Simulation summary

Ca4Au [Pm-3m] by DFT (r2SCAN) => imaginary part of the dielectric constant due to interband transitions at 0.5 eV 37, imaginary part of the dielectric constant due to interband transitions at 0.75 eV 34, imaginary part of the dielectric constant due to interband transitions at 1 eV 27, imaginary part of the dielectric constant due to interband transitions at 1.25 eV 21, imaginary part of the dielectric constant due to interband transitions at 1.5 eV 17, imaginary part of the dielectric constant due to interband transitions at 2 eV 6.8
NpBiSrO6 [P-31c] by DFT (r2SCAN) => valence-band separation Ev1 − Ev2 0.00 eV
In3AgPd4Ba2 [P-4m2] by DFT (r2SCAN) => calculated Eg 0.0 eV
Y3LiS4 [Pm-3m] by DFT (r2SCAN) => ΔEf -2.2 eV per atom
MoSc2BiO8 [Cmmm] by DFT (r2SCAN) => shear modulus 81.1 GPa, E-modulus 210 GPa, Poisson coefficient 0.30, ρ 5.82 g/cm^3, K 168 GPa, AU 1.7
CsNi2S3 [P-3m1] by r2SCAN shifted to the HSE06 gap => calculated excess of the optical onset over the energy gap 0.18 eV, energy at which direct absorption first reaches 10 per micrometre 1.59 eV, direct optical absorption coefficient α at λ = 589 nm 15 per μm, maximum theoretical PV efficiency for a 0.5-micrometer-thick absorber (direct absorption only) 27.0 %
Ag3Bi2SnSe6 [C2/m], 119Sn Mössbauer spectrum by DFT (r2SCAN) => Sn isomer shift relative to CaSnO3 or SnO2 3.04 mm/s, Mössbauer quadrupole splitting of tin 0.04 mm/s, Vzz at the Sn nucleus -0.45 ×10²¹ V/m², quadrupole asymmetry parameter for tin 0.78
paraelectric SbSI [Pnma] by r2SCAN+rVV10 => volume 30 A^3/atom; vs observed: volume 29.73 Å³/atom (diffraction)
SrCuSe2O8 [P-1] by r2SCAN+U => mean Cu spin magnetic moment including the spin polarization it induces 1 Bohr magnetons
Bi2Mg [Cmcm] by r2SCAN+rVV10 => density of electronic states at εF 0.41 per eV per atom
Rh3Ta2MgSb3 [Cc] by hybrid DFT (HSE06) => calculated Eg 1.5 eV
Nb4WMo5 [P4/mmm] by DFT (r2SCAN) => imaginary part of the dielectric constant due to interband transitions at 3 eV 21, imaginary part of the dielectric constant due to interband transitions at 5 eV 21